Computed values

Formula; Space group; Case; measured; Theory; Remark; Result
L12 Ni3Ge; Pm-3m; -; a = 3.572 Å; DFT-r2SCAN; -; "a 3.533 Å; density 9.368 g/cm^3; mean nearest-neighbour (NN) spacing 2.498 Å; Ge–neighbour distance averaged over the 12 closest atoms 2.498 Å"
Na2CuAg3Cl6; #5; -; -; DFT-PBEsol; -; Debye temperature derived from elastic moduli 106.4 K
GeSi2; I-4m2; -1% biaxial strain in the (001) plane; -; DFT-HSE06; -; computed direct gap E_g,dir 1.249 eV
CsNa2Sb; Fm-3m; -; -; SOGGA; doubtful; static relative permittivity 24
NiO; #131; -; NiO (R-3m): highest zone-centre phonon 398.6 cm⁻¹ (295 K, infrared reflectivity); WC; without LO-TO splitting; maximum zone-center phonon frequency (no LO-TO splitting) 669 cm⁻¹
MoNi4; #87; -; -; DFT-HSE06; without LO-TO splitting; maximum zone-center phonon frequency (no LO-TO splitting) 262 cm⁻¹
KYS2; #164; -; -; HSE06+BSE; -; "lowest direct exciton binding energy 0.559 eV; lowest bright exciton energy 3.492 eV; threshold energy for strong absorption (10 per micrometer) 3.341 eV; reflectivity at 589 nm 16.97 %; index of refraction at 589 nm 2.401"
Ca2AlC4; #139; -; -; SevenNet-0 (machine-learned potential); -; "elastic stiffness c11 113.3 GPa; elastic stiffness c12 13.12 GPa; elastic stiffness c13 65.56 GPa; elastic stiffness c33 226.4 GPa; elastic stiffness c44 -45.94 GPa"
Nb3W2Mo4; #164; -; -; DFT-PBEsol; -; bulk resistivity at room temperature 5 uOhm cm
PdRh2Pt; #119; -; -; DFT-PBEsol; without LO-TO splitting; maximum zone-center phonon frequency (no LO-TO splitting) 232 cm⁻¹
SnPbYI7; #8; -; -; PET-OMAD-S (machine-learned potential); -; "arithmetic mean of the Voigt and Reuss shear moduli 6.88 GPa; Young's modulus E in the Hill approximation 16.97 GPa; VRH Poisson's ratio 0.234; longitudinal sound speed in the polycrystalline material 1.910 km s⁻¹; transverse sound velocity v_t of the polycrystalline aggregate 1.126 km s⁻¹; Debye temperature derived from elastic moduli 108.7 K"
BaMg3Se4; #221; -; -; DFT-PBEsol; doubtful: the cell and its end members may not have kept one structure; mixing energy relative to MgSe and BaSe in the Fm-3m structure 276.8 meV per atom
In4Al2P3Sb3; #156; -; -; DFT-r2SCAN; -; E_form -0.3 eV/atom
HgZn2Te3; C2221; -; -; DFT (LDA); -; hole eff. mass (directional harmonic avg.) 0.103 m_e
Rb2CaMgAs2; #115; -; -; DFT-PBEsol; without LO-TO splitting; maximum zone-center phonon frequency (no LO-TO splitting) 247 cm⁻¹
MgCdSeS; #1; -; -; HISS; -; computed E_g 2.9 eV
CsRbBr2F2; #107; -; -; optPBE-vdW; -; cell volume per atom 30 Å^3/atom
YSc2AlN4; #6; -; -; DFT-r2SCAN; -; computed direct gap E_g,dir 2.539 eV
Rb2LiYF6; #225; -; -; DFT-r2SCAN; -; static relative permittivity 8
β-V2N; #162; -; -; DFT-PBEsol; -; "electronic DOS in a window of about ±0.4 eV centered on the Fermi energy 0.602 states/eV per atom; highest phonon frequency at q = 0 for the cell used in the calculation 690.5 cm⁻¹"
LaCu4In; #65; -; -; HSE03; -; computed E_g 0.0 eV
Cu3Pt; #25; -; -; MS-PBEl; -; cell volume per atom 12 Å^3/atom
Cd3Mg2Te5; #44; -; Cd0.6Mg0.4Te (alloy, F-43m): band gap 2.35 eV (film, 5 K); DFT-PBEsol; -; computed E_g 1.2 eV
Zr2MgAl; #47; -; -; DFT-PBEsol; without LO-TO splitting; maximum zone-center phonon frequency (no LO-TO splitting) 274 cm⁻¹